Ag₅SbS₄ in Cmc2₁, orthorhombic was studied in DFT-r2SCAN, where its cell length a equals 7.793 Å, its b equals 12.394 Å and its c-axis length equals 8.803 Å. As measured, it has a = 7.84, b = 12.47, c = 8.54 Å (diffraction, on the paper's own axes).

SrHI₃O₉ in P2₁/c, monoclinic was studied in DFT-r2SCAN, where its cell length a equals 7.085 Å, its b equals 16.100 Å, its c-axis length equals 7.385 Å and its angle between the a and c axes equals 93.13 degrees.

Within DFT-HSE06, Zn₃P₂S₈ in P4̄n2, tetragonal is found to have a cell length a of 7.908 Å and a c-axis length of 9.109 Å. When it is measured, a = 7.823, c = 9.053 Å (diffraction).

Na₂MnGe₂Se₆ in I4/mcm, tetragonal was studied in rVV10, where its cell length a equals 7.833 Å and its c-axis length equals 19.146 Å. In the lab, it shows a = 7.772, c = 19.077 Å (153 K, diffraction).

Within vdW-DF3-opt2, bixbyite-type thulium(III) sulfide is found to have a cell length a of 12.436 Å. As measured, Tm2S3 (Ia-3) has a = 12.449 Å (θ, Mn2O3 type).

Within rev-vdW-DF2, EuF3 in Pnma is found to have a cell length a of 6.653 Å, a b of 7.048 Å and a c-axis length of 4.388 Å. In the lab, it shows a = 6.623, b = 7.018, c = 4.396 Å (293 K, X-ray diffraction, on the paper's own axes).

Within B3LYP, Cs in Fm-3m is found to have a cell length a of 7.926 Å.

alpha-potassium lutetium tungstate was studied in MS2, where its cell length a equals 10.609 Å, its b equals 10.252 Å, its c-axis length equals 7.467 Å and its angle between the a and c axes equals 130.79 degrees. Experimentally, KLuW2O8 (C2/c) has a = 10.576, b = 10.214, c = 7.487 Å (single crystal, single-crystal X-ray diffraction, on the paper's own axes).

Within r²SCAN0, hemimorphite (Zn₄Si₂O₇(OH)₂·H₂O) is found to have a cell length a of 8.396 Å, a b of 10.670 Å and a c-axis length of 5.074 Å. Experiment gives Zn4Si2O7(OH)2·H2O (Imm2) a = 8.37, b = 10.722, c = 5.118 Å (orthorhombic hemimorphite, single crystal, single-crystal X-ray diffraction, on the paper's own axes).

K in Im-3m was studied in optB86b-vdW, where its cell length a equals 5.196 Å. Experiment gives it a = 5.33 Å (bcc).

ferroelectric lithium tantalate in R3c, rhombohedral was studied in DFT-HSE06, where its cell length a equals 5.135 Å and its c-axis length equals 13.773 Å. When LiTaO3 (R3c) is measured, a = 5.153, c = 13.767 Å (powder XRD).

Within r²SCAN0, Nb₅Si₃ (pentaniobium trisilicide) in I4/mcm, tetragonal is found to have a cell length a of 6.543 Å and a c-axis length of 11.843 Å. Experimentally, it has a = 10, c = 5.07 Å (β, W5Si3 type).